yavapaiite-type BaSn(PO4)2 (100) surface, terminated by O over O, from the bulk band edges by HSE06 -> electron affinity (EA) 4.0 eV
2H-WS2 (0001) surface, terminated by S over W, from the bulk band edges by r2SCAN+rVV10 -> electron affinity (EA) 4.1 eV [observed: WS2 (R3m): electron affinity 3.62 eV (film, 1 layer, inverse photoemission with UPS)]
monoclinic ordered Ba0.5Sr0.25Ca0.25Se (10-1) surface [P2/m, no. 10], terminated by Se over BaSr, from the bulk band edges by HSE06 -> electron affinity (EA) 2.0 eV
rhombohedral Co3InSnS2 (0001) surface [R-3m, no. 166], terminated by S over Co3Sn, from the bulk band edges by r2SCAN -> electron affinity (EA) 5.2 eV
tetragonal SrO2 (001) surface [I4/mmm, no. 139], terminated by O over Sr, from the bulk band edges by HSE06 -> electron affinity (EA) 1.2 eV
rhombohedral SrTi(BO3)2 (01-12) surface [R-3, no. 148], terminated by half a plane of O over B, O, half a plane of O and SrTi, from the bulk band edges by HSE06 -> electron affinity (EA) 3.5 eV
BaBiO2Cl [Cmcm], (101) surface, ending in 0.5 Cl (out of BaBiCl) over O, BaBiCl0.5 (out of BaBiCl) and O, from the bulk band edges by r2SCAN -> electron affinity (EA) 2.2 eV
DyPtSb [F-43m], (311) surface, ending in half a plane of Dy over Pt, from the bulk band edges by HSE06 (remark: 4f levels left out) -> electron affinity (EA) 2.8 eV